| formula | symmetry | measured | functional | average volume per atom [A^3/atom] |
|---|---|---|---|---|
| monoclinic SnLi2F4 | C2/m, No. 12 | - | r²SCAN+rVV10 | 12.2 |
| trigonal PdK2C6Sb2 | P-3m1, No. 164 | - | r²SCAN+rVV10 | 18.3 |
| CsCl-type ZnRh | - | - | r2SCAN meta-GGA | 13.3 |
| rhombohedral RbBO2 (rubidium metaborate) | R-3c, No. 167 | volume = 16.12 Å³/atom (293 K, diffraction) | r²SCAN+rVV10 | 15.6 |
| NaSbO2 | C2/c | - | r2SCAN meta-GGA | 15.5 |
| tetragonal NaCsH2 | P4/mmm, No. 123 | - | r2SCAN meta-GGA | 24.0 |
| Zr3CON | Imm2 | - | r2SCAN meta-GGA | 12.4 |
| tetragonal IrRh2H2 | I4/mmm, No. 139 | - | r2SCAN meta-GGA | 9.3 |
| triclinic In2Tl3F7 | P1, No. 1 | - | optB86b-vdW | 19.8 |
| triclinic TlSeCl | P1, No. 1 | - | r²SCAN+rVV10 | 29.0 |
| hexagonal La2Si6O15 | P6_3/m, No. 176 | - | r2SCAN meta-GGA | 13.8 |
| tetragonal HgAgCs2Br6 | I4/mmm, No. 139 | - | r²SCAN+rVV10 | 33.0 |
| Li2MgTl | F-43m | Li2MgTl (Fm-3m): volume = 19.68 Å³/atom (diffraction) | r2SCAN meta-GGA | 19.5 |
| trigonal WAlBiO6 | P3, No. 143 | - | r²SCAN+D4 | 12.4 |
| cubic Zn4SCl6 | F-43m, No. 216 | - | r²SCAN+rVV10 | 26.6 |
| Lu2(CN2)3 | R32 | volume = 15.16 Å³/atom (293 K, diffraction) | r2SCAN meta-GGA | 15.2 |
| orthorhombic ScCuCaS3 | Cmcm, No. 63 | - | r2SCAN meta-GGA | 18.9 |
| cubic AlRh2Mg | Fm-3m, No. 225 | - | r2SCAN meta-GGA | 13.8 |
| orthorhombic Li2GeS3 (lithium metathiogermanate) | Cmc2_1, No. 36 | - | r2SCAN meta-GGA | 20.4 |
| orthorhombic BiPbTlBa | Pmmm, No. 47 | - | r²SCAN+rVV10 | 33.0 |
| rhombohedral CuAc2CsSeS3 | R3m, No. 160 | - | r2SCAN meta-GGA | 30.7 |
| cubic IrLaC | P2_13, No. 198 | - | r2SCAN meta-GGA | 16.9 |
| orthorhombic Ga2PdDy | Cmcm, No. 63 | - | r2SCAN meta-GGA | 18.2 |
| tetragonal PdTe5 | P4/mmm, No. 123 | - | GGA-PBEsol | 27.8 |